First-principles data

According to HSE06 hybrid DFT, Cu2HgIn2S5 in Cm, no. 8 has a calculated bandgap energy of 0.79 eV. As measured, SrHfO3 (Pnma) has a band gap of 6.1 eV (film, spectroscopic ellipsometry). At the r2SCAN meta-GGA level, tetragonal SrHfO3 shows a calculated lowest direct bandgap of 4.705 eV. At the SOGGA11 level, CH3Br in P21/c, no. 14 (in the CH3Cl lattice) shows a harmonic average of the effective mass of holes over crystal directions of 3.242 mₑ. According to r2SCAN meta-GGA, Ni5B2 in Cmmm, no. 65 (ferromagnetically ordered) has a cell parameter a of 3.039 angstrom, a b of 15.16 angstrom, a cell parameter along the c axis of 2.759 angstrom, a crystallographic density D_x of 8.231 g cm⁻³ and a mean NN distance of 2.044 angstrom. According to DFT (PBEsol), Hf2Te in Cmcm has a formation enthalpy of -0.37 eV atom⁻¹. According to PET-OMat-S (machine-learned potential), BaSrCaFeO6 in P4/nmm, no. 129 has an ω_max(Γ) of the simulation cell of 646.3 cm-1 and an energy difference ΔE with respect to the F-43m ordered configuration of -5.360 meV/atom. According to DFT (PBEsol), In4NAs2Sb in P-4m2, no. 115 has a formation enthalpy of 0.04 eV atom⁻¹. At the Hartree-Fock level, Ga4Te2SeS in Pm, no. 6 (uniaxially strained by +1% along [010]) shows a calculated lowest direct bandgap of 6.566 eV. At the B3LYP level, Ga4Al3As7 in R3, no. 146 (2 GPa) (remark: doubtful: the result may owe much to the strain of another method's geometry) shows a calculated bandgap energy of 2.49 eV. At the rev-vdW-DF2 level, La5OsSe4 in I4/m shows an electronic density of states near the Fermi level (within about 0.2 eV) of 0.793 states/eV per atom. At the r2SCAN meta-GGA level, VB3 in R-3m (+0.8% uniaxial strain along [1-100]) shows a V/N of 7.8 Å³ per atom. At the GW (G0W0 from r2SCAN) level, La3In3Se2S4 in P1, no. 1 (in the Y3In3Se2S4 lattice) shows a calculated bandgap energy of 1.25 eV.